Formula	Space group	System	experiment	Method	Theoretical band gap [eV]
TiPBr	P3m1	sheet, 2 layers	-	HSE06 hybrid DFT	1.45
ordered Cd0.5Zn0.5Te	P3m1	(11-20) facet, 6.6 Å slab	-	PBE+D4	1.94
indium phosphide (InP)	-	-	band gap = 1.35 eV (sphalerite, at Γ)	HSE06@PBE	1.32
calcium chloride (CaCl2)	Fm-3m	(111) facet, 3.8 Å slab	bulk CaCl2 (Pnnm): band gap = 10.5 eV (single crystal, XPS and quantum yield)	HSE06@PBE	6.32
WNbVMoO10	Pmm2	-	-	DFT (PBEsol)	0.00
quartz (silica)	P3221	(0001) facet, 7.3 Å slab	bulk SiO2 (quartz, P3121): band gap = 9.0 eV (approximate)	HSE06@PBE	5.63
rock-salt hafnium carbide	Fm-3m	(001) facet, 16.1 Å slab	-	DFT (PBE)	0.00
MgCdO2	P4/mmm	-	-	DFT (PBEsol)	0.32
InAlO3	P63/mmc	(10-10) surface, 11.3 Å film	-	HSE06@PBE	2.96
4H-silicon carbide	-	-	band gap = 3.26 eV (4H, below 5 K)	PBEsol+D3(BJ)	2.11
As3Ge5P3Si	-	two-dimensional structure	-	GLLB-SC	2.42
LaAl2Pb2	P-3m1	-	-	DFT (PBE)	0.00
O4SnV	Cmmm	-	-	PW91	0.00
ordered SnS0.5Se1.5	Pc	-	-	rev-vdW-DF2	0.47
TiMoSi2	Imm2	(100) surface, 6.2 Å film	-	DFT (PBEsol)	0.00
ordered LiSe0.75S0.25	P3m1	-	-	PBE0@PBE	1.84
cuprite-type Ag2O	Pn-3m	-	band gap = 1.4 eV	r2SCAN meta-GGA	0.24
Au	Fm-3m	(111) surface, 4.7 Å film	bulk Au (Fm-3m): band gap = 0 eV (a metal, no gap)	WC	0.00
ScP	P63/mmc	(11-20) surface, 3.7 Å film	bulk ScP (Fm-3m): band gap = 1.1 eV (p to d gap)	DFT (PBEsol)	0.95
AlGa2BP4	P-42m	-	-	HSE03	1.68
ordered SrSe0.5S0.5	P4/mmm	-	-	DFT-LDA	2.09
BeGeAs2	R3m	(11-20) surface, 3.8 Å film	-	RPBE	1.02
ordered Cd0.5Zn0.5Se	R3m	(11-20) facet, 8.4 Å slab	bulk Cd0.5Zn0.5Se (alloy, F-43m): band gap = 2.1 eV (experimental value quoted from Adachi's 2009 compilation)	HSE06@PBE	2.35
CuPt-ordered InAs0.5Sb0.5	-	-	InAs0.5Sb0.5 (alloy, zinc blende, F-43m): band gap = 0.11 eV (film, 5 K, magneto-infrared transmission)	WC	0.00